{"formula": "Ga5InBP7", "sg": "#160", "xc": "PET-OMAD-S (machine-learned potential)", "cell volume per atom [Å³ per atom]": 19.5}
{"formula": "Ni3Sr", "sg": "#166", "xc": "r2SCAN meta-GGA", "cell volume per atom [Å³ per atom]": 18.0}
{"formula": "MgHgS2", "sg": "R-3m", "case": "+1% biaxial strain in the (0001) plane", "xc": "WC", "cell volume per atom [Å³ per atom]": 24.2}
{"formula": "Sn2Ir2Zn", "sg": "#12", "xc": "optPBE-vdW", "cell volume per atom [Å³ per atom]": 19.0}
{"formula": "BaSrNi4", "sg": "Immm", "xc": "HSE06 hybrid DFT", "cell volume per atom [Å³ per atom]": 20.7}
{"formula": "PtRbO6Cl", "sg": "#149", "case": "+0.5% uniaxial strain along [0001]", "xc": "SevenNet-0 (machine-learned potential)", "cell volume per atom [Å³ per atom]": 15.4}
{"formula": "BiCrO3 (bismuth chromite)", "sg": "#161", "xc": "r2SCAN meta-GGA", "cell volume per atom [Å³ per atom]": 11.9, "lab value": "BiCrO3 (C2/c): volume 11.77 Å³/atom (50 K, diffraction)"}
{"formula": "Ti4SiC2As", "sg": "#187", "xc": "rev-vdW-DF2", "cell volume per atom [Å³ per atom]": 13.1}
{"formula": "LaInTe2", "sg": "R3m", "case": "-2% uniaxial strain along [11-20]", "xc": "mBEEF", "cell volume per atom [Å³ per atom]": 38.4}
{"formula": "Al3Ga2PtSc3", "sg": "#189", "xc": "DFT (PBEsol)", "cell volume per atom [Å³ per atom]": 17.3}
{"formula": "AlSc4N5", "sg": "#87", "xc": "DFT (PBEsol)", "cell volume per atom [Å³ per atom]": 10.6}
{"formula": "Sn8Cu2NiIn", "sg": "#139", "xc": "r2SCAN meta-GGA", "cell volume per atom [Å³ per atom]": 23.7}
{"formula": "Ba2TaSnO6", "sg": "P4/mmm", "case": "at 8 GPa", "xc": "MACE-MPA-0 (machine-learned potential)", "cell volume per atom [Å³ per atom]": 14.0}
{"formula": "wurtzite germanium carbide", "sg": "#186", "xc": "PET-OMAD-S (machine-learned potential)", "cell volume per atom [Å³ per atom]": 11.9}
{"formula": "LaGd2In3", "sg": "P4/mmm", "xc": "PET-OMat-S (machine-learned potential)", "remark": "doubtful: it relaxed to a cell whose proportions differ from the given one's by over 8%", "cell volume per atom [Å³ per atom]": 28.6}
{"formula": "Ga2Ag2ScZr", "sg": "#12", "xc": "r²SCAN+rVV10", "cell volume per atom [Å³ per atom]": 18.2}
{"formula": "InNi2Mg", "sg": "#123", "xc": "r2SCAN meta-GGA", "cell volume per atom [Å³ per atom]": 14.4}
{"formula": "YMg2", "sg": "#139", "xc": "HSE06 hybrid DFT", "cell volume per atom [Å³ per atom]": 26.2, "lab value": "YMg2 (P63/mmc): volume 25.65 Å³/atom (diffraction)"}
{"formula": "GaAlP2", "sg": "R-3m", "case": "+2% biaxial strain in the (0001) plane", "xc": "GFN1-xTB (tight binding)", "cell volume per atom [Å³ per atom]": 23.8}
{"formula": "Ni2ZnSb", "sg": "Fm-3m", "xc": "MACE-MPA-0 (machine-learned potential)", "cell volume per atom [Å³ per atom]": 14.3}
{"formula": "Cu2CaSi2N", "sg": "#139", "xc": "DFT-LDA", "cell volume per atom [Å³ per atom]": 14.1}
{"formula": "AlZn3Pd4", "sg": "#139", "xc": "TM", "remark": "doubtful: the cell isn't fully relaxed", "cell volume per atom [Å³ per atom]": 13.8}
{"formula": "Rh6IrSc", "sg": "#225", "xc": "PET-MAD-S 1.6 (machine-learned potential)", "cell volume per atom [Å³ per atom]": 14.2}
{"formula": "La2Rh2Au", "sg": "P2/m", "xc": "DFT (PBEsol)", "cell volume per atom [Å³ per atom]": 22.1}